compound & symmetry & system & theory & result & expt. \\
\hline
cubic PbAsO3 & #225 & - & PBEsol & density 8.860 g/cm³; mean distance to the nearest neighbour 2.081 Å; lattice constant a 7.910 Å; mean distance from the As site to its 6 nearest neighbours 1.978 Å & - \\
monoclinic MgZn3O4 & #7 & - & PBE & density 4.788 g/cm³; mean distance to the nearest neighbour 1.993 Å; lattice constant a 5.659 Å; lattice constant b 6.530 Å; lattice constant c 5.668 Å; β of the conventional cell 109.6 ° & - \\
hexagonal Nb3Ti2Ge3 & #193 & - & PBEsol & density 7.739 g/cm³; mean distance to the nearest neighbour 2.614 Å; lattice constant a 7.564 Å; lattice constant c 5.130 Å; mean distance from the Nb site to its 15 nearest neighbours 3.023 Å & - \\
cubic In3GaN4 & #215 & +3.6% biaxial strain in the (110) plane & PBEsol & density 6.475 g/cm³; mean distance to the nearest neighbour 2.070 Å; shortest distance from Ga to its first shell of neighbours 1.992 Å; longest distance from Ga to its first shell of neighbours 2.028 Å; strain normal to the (110) plane -2.353 % & - \\
LaYAl2O6 & P4/mmm & - & r2SCAN & density 6.028 g/cm³; mean distance to the nearest neighbour 2.010 Å; lattice constant a 3.733 Å; lattice constant c 7.466 Å; mean distance from the Al site to its 6 nearest neighbours 1.867 Å & - \\
cubic RbW2O6 & #225 & -3% biaxial strain in the (001) plane & PBEsol & density 8.216 g/cm³; mean distance to the nearest neighbour 1.986 Å; shortest distance from O to its first shell of neighbours 1.882 Å; longest distance from O to its first shell of neighbours 1.958 Å; strain normal to the (001) plane 0.915 % & - \\
monoclinic potassium hexachlorostannate & - & - & PBE & density 2.454 g/cm³; mean distance to the nearest neighbour 2.639 Å; lattice constant a 7.226 Å; lattice constant b 7.600 Å; lattice constant c 12.32 Å; β of the conventional cell 125.0 ° & a = 6.983, b = 7.012 Å (40 K, neutron powder diffraction, on the paper's own axes); K2SnCl6 (cubic, Fm-3m): density 2.71 g/cm³ \\
trigonal WNbSe4 & #164 & - & PBE+D3(BJ) & density 8.002 g/cm³; mean distance to the nearest neighbour 2.564 Å; lattice constant a 3.348 Å; lattice constant c 25.34 Å; mean distance from the Nb site to its 6 nearest neighbours 2.580 Å & - \\
In4GaAlAs6 & P3m1 & - & PBEsol & density 5.283 g/cm³; mean distance to the nearest neighbour 2.551 Å; lattice constant a 4.193 Å; lattice constant c 20.75 Å; mean distance from the As site to its first shell of neighbours 2.575 Å & - \\
orthorhombic MoWO5 & #38 & - & PBEsol & density 6.552 g/cm³; mean distance to the nearest neighbour 1.892 Å; lattice constant a 3.777 Å; lattice constant b 3.733 Å; lattice constant c 12.93 Å; mean distance from the Mo site to its 6 nearest neighbours 1.964 Å & - \\
hexagonal mercury sulfide (HgS) & #194 & - & PBE+D3(BJ) & density 9.130 g/cm³; mean distance to the nearest neighbour 2.768 Å; lattice constant a 3.839 Å; lattice constant c 6.630 Å; shortest distance from Hg to another atom 2.768 Å & HgS (cinnabar, P3121): density 8.176 g/cm³ \\
BaSr2Hf3O9 & P-3m1 & - & r2SCAN & density 7.822 g/cm³; mean distance to the nearest neighbour 2.225 Å; lattice constant a 5.835 Å; lattice constant c 7.143 Å; mean distance from the Hf site to its 6 nearest neighbours 2.063 Å & - \\